Calculated properties

Within HSE06 hybrid DFT, C₅H₄Br₂CuN in No. 14 is found to have a calculated least direct gap of 3.13 eV and a calculated band gap with spin-orbit coupling of 2.86 eV.
Within HSE06 hybrid DFT, NiICl in C2/m is found to have a calculated least direct gap of 2.44 eV and a calculated band gap with spin-orbit coupling of 2.29 eV.
Within r2SCAN+rVV10, ScSe in Cmcm is found to have a volume of 22.4 Å³ per atom. Experimentally, ScSe (Fm-3m) has a volume of 20.09 Å³/atom (diffraction).
Within r2SCAN meta-GGA, Au₄PtBa₈ in No. 166 is found to have a states at the Fermi level per eV per atom of its element (Ba 5d) of 0.59, a states at the Fermi level per eV per atom of its element (Pt 5d) of 0.043 and a states at the Fermi level per eV per atom of its element (Au 5d) of 0.016.